| Formula | Symmetry | Case | Functional | Remark | Result | measured |
|---|---|---|---|---|---|---|
| Ba5SSe4 | Immm | (100) face, slab thickness = 6.9 Å | GAM | - | electron affinity (EA) 2.5 eV | - |
| Zr5NiZn4 | P4/mmm | (110) face, slab thickness = 9.2 Å | r2SCAN | - | work function 4.0 eV | - |
| TaRuPt4 | F-43m | - | PBEsol | - | volume 16 Å³/atom | - |
| WMoSSe3 | P21/m | - | PET-OMat-S+D3(BJ) (machine-learned potential) | - | volume 19 Å³/atom | - |
| WCoNi2Si5 | P3m1 | - | MACE-MPA-0 (machine-learned potential) | - | elastic constant C44 72.30 GPa; Poisson's ratio (Hill) 0.358; vL (polycrystal) 6.002 km/s; isotropic aggregate VS 2.821 km/s; ΘD (elastic) 396.1 K | - |
| YSc2ZrSb2 | I4mm | (100) face, slab thickness = 8.3 Å | SCAN+rVV10 | - | calculated bandgap energy 0.0 eV | - |
| fergusonite LaNbO4 | C2/c | Sb substituting for Nb, 1 in 4 | PBEsol | doubtful: the cell's symmetry or starting geometry may have kept it from a lower structure | calculated max. energy gap near EF 3.470 eV; calculated HOMO-LUMO energy gap ΔEHL 3.470 eV | undoped LaNbO4 (monoclinic fergusonite, C2/c): band gap = 4.35 eV (powder, UV-vis diffuse reflectance) |
| NiAs-type MgSe | - | - | HISS+SOC | - | calculated minimum direct band gap 3.856 eV | MgSe (zinc blende, F-43m): band gap = 4.05 eV (300 K) |